formula  space group  system  theory  remark  result  experiment
orthorhombic HfBiZn  Pmmn  2/2 SL  DFT-r2SCAN  -  Hf–neighbour distance averaged over the 4 closest atoms 2.867 Å  -
PtNiSi2  Pmn21  -  DFT-PBE  -  calculated energy band gap 0.0 eV  -
orthorhombic Ga₃SbPAs  Pmm2  1/1 SL  PET-OMat-S (machine-learned potential)  -  cell volume per atom 25 Å³ per atom  -
tetragonal Ba₂ZrTiO₆  P4/mmm  1/1 SL  DFT-r2SCAN  doubtful  hole effective mass (harmonic mean over directions) 1.291 m0  -
VTeSe  -  sheet  PBE+D3(BJ)  -  cell parameter a 3.420 Å; average nearest-neighbor distance 2.558 Å; vertical distance between the top and bottom atoms 3.354 Å  -
WO₂  -  sheet, two monolayers stacked with a 180° twist, oxygen above oxygen  rev-vdW-DF2  -  cell parameter a 2.830 Å; average nearest-neighbor distance 2.051 Å; vertical distance between the top and bottom atoms 7.919 Å; center-to-center interlayer distance 5.440 Å  -
defect chalcopyrite HgGa2S4  I-4  -  DFT-PBE  -  calculated energy band gap 1.7 eV  band gap = 2.84 eV (defect chalcopyrite, 298 K)
Ag  -  -  DFT-PBEsol  doubtful  average nearest-neighbor distance 2.865 Å  -
MnS₂  -  sheet, parallel bilayer, S-on-S stacking  PBE+D3(BJ)  -  work function Φ 5.7 eV  -
BiSbSe₂Te  -  sheet, two monolayers stacked with a 180° twist, selenium above selenium  HSEsol  doubtful  CBM depth below vacuum 4.7 eV  -
PtNiSe₂  -  sheet, two monolayers stacked with a 180° twist, selenium above selenium  rSCAN  -  DOS within ~0.2 eV of EF 0.485 states/eV per atom  -
ordered InSe₀.₅S₀.₅  -  sheet, bilayer, 180° twist, S on top of Se  DFT (LDA)  -  calculated Eg^dir 1.181 eV  -
monoclinic TaAsP  P2/c  2/2 SL  DFT-PBE  -  E_form -0.6 eV atom⁻¹  -
trigonal ordered In₀.₅Ga₀.₅Sb  P3m1  -  MACE-MPA-0 (machine-learned potential)  -  cell volume per atom 33 Å³ per atom  -
monoclinic Fe₂CoPt₃NiRh  Pm  2/2 SL  SevenNet-0 (machine-learned potential)  -  bulk modulus K 190 GPa  -
monoclinic ordered ZnS₀.₇₅Se₀.₂₅  Cm  -  DFT-r2SCAN  -  calculated energy band gap 2.4 eV  -
cubic AlCNi₃  Pm-3m  -  DFT-PBEsol  -  E_form -0.2 eV atom⁻¹  -
FeBr2  -  sheet, two layers, turned 180°, Br over Br  rev-vdW-DF2  -  work function Φ 5.4 eV  -
PbHgTe₂  -  sheet, parallel bilayer, Te-on-Hg stacking  DFT (LDA)  -  calculated energy band gap 0.4 eV  -
CdHgZn2S4  P3m1  1 + 1 superlattice  PET-MAD-S 1.6+D3(BJ) (machine-learned potential)  -  cell volume per atom 22 Å³ per atom  -
HfSeTe  -  sheet  PBE+D3(BJ)  -  E_form -1.0 eV atom⁻¹  -
hexagonal ordered W₀.₅Mo₀.₅S₂  P-6m2  -  GFN1-xTB (tight binding)  doubtful: it relaxed to a cell whose proportions differ from the given one's by over 8%  calculated energy band gap 0.9 eV  W0.5Mo0.5S2 (alloy, P63/mmc): band gap = 1.4 eV (photoluminescence at ambient conditions)
trigonal Ti₂MoWC₂  P3m1  1/1 SL  DFT-PBEsol  -  ρ 8.984 g/cm³; average nearest-neighbor distance 2.103 Å; cell parameter a 2.985 Å; c 9.572 Å; Mo–neighbour distance averaged over the 3 closest atoms 2.108 Å; W–neighbour distance averaged over the 3 closest atoms 2.117 Å  -
TiVGe2Si2  F222  1 + 1 superlattice  DFT-PBE  -  ρ 5.758 g/cm³; average nearest-neighbor distance 2.557 Å; cell parameter a 4.824 Å; b-axis lattice constant 8.338 Å; c 8.610 Å; Ti–neighbour distance averaged over the 10 closest atoms 2.697 Å  -
tetragonal CuNiMnIn  P4/nmm  1/1 SL  LAK  -  magnetization M 1.1 μB per atom  -
monoclinic RuPtIr₂Co₂  Pm  1/1 SL  DFT-PBEsol  -  DOS within ~0.4 eV of EF 1.206 states/eV per atom; spin polarisation in the vicinity of the Fermi level -9.87 %; max. atomic spin moment ms 1.475 μ_B  -
hexagonal SnSb  P6/mmm  1/1 SL  DFT-r2SCAN  -  ρ 7.071 g/cm³; average nearest-neighbor distance 3.082 Å; cell parameter a 3.252 Å; c 6.164 Å; Sn–neighbour distance averaged over the 8 closest atoms 3.210 Å; Sb–neighbour distance averaged over the 8 closest atoms 3.210 Å  SnSb (phase not stated): density = 6.94 g/cm³
trigonal GdScO₃  P-3m1  2/2 SL  MACE-MPA-0 (machine-learned potential)  -  E_form -3.5 eV atom⁻¹  -
HgZnS2  P63mc  -  HSE06@PBE  -  calculated energy band gap 1.4 eV  -
ScBiSe₂Te  -  sheet, bilayer, twist angle 180°, Te above subsurface Se  PBE+D3(BJ)  -  adhesion energy between the two layers 0.377 J m⁻²  -
VS₂  -  sheet, bilayer, 0° twist, S over deeper-lying S  PBE+D3(BJ)  -  work function Φ 5.5 eV  -
tetragonal La₂ScAlO₆  P4/mmm  1/1 SL  mBJ  doubtful  hole effective mass (harmonic mean over directions) 0.824 m0  -